Computed values

With r²SCAN+D3(BJ)-ATM, we obtain for a niobium dopant on a tantalum site (site 5 of 5) in Ta5WTiC7 (R3m) (doped with 5% niobium) (remark: doubtful: the cells may differ in a second way, such as a distortion that only some of them made, so their differences needn't come from the stated change) a density of states within about 0.4 eV of the Fermi level of 0.306 states/eV per atom.
With HSE, we obtain for V2MoCr (110) (P4/mmm) (8.4 Å thick film) a density of states within about 0.2 eV of the Fermi level of 0.721 states/eV per atom.
With PBEsol+D3(BJ), we obtain for a neutral vacancy on the antimony sublattice (site 4 of 4) in Ga7PAs2Sb4 (Imm2) (cell size N_atoms = 28) a calculated gap between filled and empty levels of 0.000 eV.
Calculations on a magnesium dopant on an indium site (9-fold site) in Ni2AgIn (P-6m2) (1 out of 9) with HSE yield a density of states within about 0.4 eV of the Fermi level of 0.461 states/eV per atom.
With r²SCAN+SOC, we obtain for a neutral silicon interstitial in Ge2Si5C5 (P3m1) (cell size N_atoms = 48) a density of states within about 0.4 eV of the Fermi level of 0.092 states/eV per atom.
With SevenNet-l3i5 (machine-learned potential), we obtain for YIn3Ir4O14 (R-3m) a volume of 11.9 Å³/atom.
With GGA-PBEsol, we obtain for Au3Ag4Sn2 (100) (C2/m) (8.9 Å thick film) a surface energy of 0.92 J/m2.
With HSE, we obtain for a neutral Ga vacancy (site 2 of 2) in In5Ga2As7 (P1) (28-atom cell) a calculated widest gap near the Fermi level of 0.392 eV and a calculated gap between filled and empty levels of 0.000 eV.
Calculations on the (110) surface of Mn2ZnGa (Fm-3m) (8.3 Å film) with HSE (remark: doubtful) yield a spin polarisation near the Fermi level of -22.57 %.
With MACE-MPA-0 (machine-learned potential), we obtain for a (001)-oriented surface of silver selenate (Ag2SeO4) (Fddd) (12.5 Å thick film) a surface energy of 0.32 J/m2.
With HSE, we obtain for Ti2MoP2 (P4/mbm) a calculated band gap of 0.00 eV.
Calculations on the (100) surface of Ta5Co (C2/m) (19.2 Å film) with MACE-MPA-0 (machine-learned potential) yield a surface energy of 2.65 J/m2.
With r²SCAN+D3(BJ), we obtain for a sheet of HfTiTe4 (P2/m) (1 layer) a mean distance to the nearest neighbour of 2.807 Å, a height between the outermost atoms of 3.497 Å, a lattice constant a of 3.883 Å and a lattice constant b of 6.728 Å.
With SevenNet-0 (machine-learned potential), we obtain for vacancy-ordered double perovskite rubidium hexachlorozirconate a volume of 31.6 Å³/atom. In experiments on it, the volume is 29.29 Å³/atom (diffraction).
Calculations on CaNiPN (100) (P4/nmm) (9.0 Å thick film) with DFT-LDA yield a calculated band gap of 0.00 eV.
With HISS, we obtain for a neutral vacancy on the sulfur sublattice (site 6 of 9) in a sheet of ordered W0.4Mo0.6S1.8Se0.2 (cell size N_atoms = 30) a calculated widest gap near the Fermi level of 1.712 eV and a calculated gap between filled and empty levels of 1.712 eV.